Computed values

beta-silicon nitride in P6$_{3}$/m, at 9 GPa by optB88-vdW -> hole mass (harmonic mean over directions) 0.999 m_e
cubic CsO$_{4}$Cl, +1% uniaxial strain along [110] by r2SCAN (remark: doubtful) -> hole mass (harmonic mean over directions) 3.688 m_e
sinoite (disilicon dinitride oxide), -2% uniaxial strain along [100] by BLYP+D3 (remark: doubtful) -> hole mass (harmonic mean over directions) 2.507 m_e
Pb$_{5}$SSe$_{2}$Te$_{2}$ in Imm2 by revPBE -> hole mass (harmonic mean over directions) 0.142 m_e
alpha-rhodium(III) oxide by r2SCAN -> hole mass (harmonic mean over directions) 2.498 m_e
Sc3InAlN5 in R3m, +2% uniaxial strain along [1-100] by LDA -> hole mass (harmonic mean over directions) 0.624 m_e
Ga$_{2}$InP$_{3}$ in I$\bar{4}$m2, +4.5% shear strain between [100] and [001] by PBE+D3(BJ) -> hole mass (harmonic mean over directions) 0.210 m_e
ZrSiC2 in P63mc by PBE -> hole mass (harmonic mean over directions) 0.703 m_e
GaIn$_{2}$Se$_{3}$, two-dimensional crystal, -1% uniaxial strain along a shortest lattice vector by PBEsol -> hole mass (harmonic mean over directions) 2.878 m_e, energy relative to the unstrained cell 0.634 meV/atom, uniaxial stress, positive in tension -0.576 N/m
K$_{5}$RbCl$_{6}$ in C2/m, +2.25% biaxial strain in the (100) plane, other dimensions held by PBE+D3 -> hole mass (harmonic mean over directions) 1.889 m_e, energy relative to the unstrained cell 3.534 meV/atom, mean in-plane stress, positive in tension 0.717 GPa
layered perovskite Ti$_{3}$La$_{2}$Li$_{2}$O$_{10}$, +0.75% biaxial strain in the (110) plane by PBEsol -> hole mass (harmonic mean over directions) 1.506 m_e, energy relative to the unstrained cell 0.786 meV/atom, mean in-plane stress, positive in tension 1.795 GPa
In$_{2}$YN$_{3}$ in C2/c by r2SCAN (remark: doubtful) -> hole mass (harmonic mean over directions) 0.623 m_e
cubic cesium lead bromide in Pm$\bar{3}$m, +3% uniaxial strain along [110], other dimensions held by LDA -> hole mass (harmonic mean over directions) 0.149 m_e; vs experimental value: unstrained CsPbBr3 (Pnma): hole mass 0.26 m_e (angle-resolved photoelectron spectroscopy)
Sc$_{4}$ZnCdO$_{8}$ in F$\bar{4}$3m, +1.5% shear strain between [110] and [001] by r2SCAN -> hole mass (harmonic mean over directions) 0.992 m_e, energy relative to the unstrained cell 0.723 meV/atom, shear stress 1.221 GPa
ordered Rb$_{0.5}$Na$_{1.5}$O in P$\bar{3}$m1, on the lattice of RbAg3O2 by r2SCAN+D3(BJ) -> hole mass (harmonic mean over directions) 1.159 m_e
InGaAl2O6 in R3, -3% uniaxial strain along [11-20] by LDA (remark: doubtful) -> hole mass (harmonic mean over directions) 2.157 m_e